Crystal  Symmetry  Case  lab value  Theory  Remark  Result
zinc-blende HgS  -  -  HgS (cinnabar): bulk modulus 19.4 GPa (isothermal, powder XRD)  DFT-PBEsol  -  incompressibility 60 GPa
C15 PbAu2  -  -  volume 20.75 Å³/atom (diffraction)  DFT (LDA)  -  average volume per atom 20.6 Å^3/atom
PdCo2  P-3m1  biaxially strained by -3% in the (0001) plane, cell otherwise fixed  -  MEAM (force field)  -  minimum optical phonon frequency ω_min at the Γ point (imaginary modes negative) 159.3 1/cm
B2NP  P3m1  -  -  DFT-PBEsol  doubtful: the gap is so narrow that the bands may be inverted  harmonic mean of the directional hole effective masses 0.322 m_0
Ga3Pd2La  P6/mmm  -1.2% (10-10) biaxial strain  -  DFT-PBE  -  average DOS within approximately ±0.2 eV of the Fermi level 0.416 states/eV per atom; elastic strain energy 3.362 meV per atom; average of the two in-plane principal stresses (tension taken as positive) -2.346 GPa
ZrNb7  P2/m  -0.75% biaxial strain in the (100) plane  -  DFT-PBE  -  average DOS within approximately ±0.2 eV of the Fermi level 1.521 states/eV per atom
Ge2Bi2Te5  R3m  +1.5% (0001) biaxial strain  unstrained Ge2Bi2Te5 (trigonal, P-3m1): density 7.244 g/cm³ (calculated from lattice parameters)  rev-vdW-DF2  -  cell length a 4.347 Å; unit-cell parameter c 53.41 Å; theoretical density 6.846 g/cm³; avg. NN distance rNN 2.997 Å; smallest first-neighbour distance of germanium 2.858 Å; maximum distance from Ge to its first-shell neighbors 2.866 Å
KCoAs3O9  Cc  -  -  PBE+U  -  enthalpy of formation -1.71 eV atom⁻¹
MgHf2O5  Cmcm  at 2.5 GPa  -  HSE06@PBE  -  theoretical band-gap energy 6.60 eV
Cd  Fm-3m  -  -  DFT-PBEsol  doubtful  average Fermi velocity 14.53 10⁵ m/s
Zn2PI  R3m  -  -  revPBE  -  average electron effective mass 0.18 m_0
BaAl2ZrO6  Imm2  -  -  DFT-PBE  -  average electron effective mass 1.55 m_0
zinc-blende CdSe  -  -  -  DFT-PBEsol  -  energy relative to wurtzite -0.63 meV per atom
ordered InP0.25As0.5Sb0.25  Pmm2  -  -  DFT-PBEsol  -  enthalpy of formation -0.15 eV atom⁻¹
ZnS  F-43m  at 12 GPa  ZnS (sphalerite, F-43m) at ambient pressure: band gap 3.6 eV (at Γ)  DFT-PBE  -  theoretical direct band gap 2.926 eV
HfTa2Si6  C222  -  -  LAK  doubtful: it includes the strain energy of another functional's geometry  enthalpy of formation -0.36 eV atom⁻¹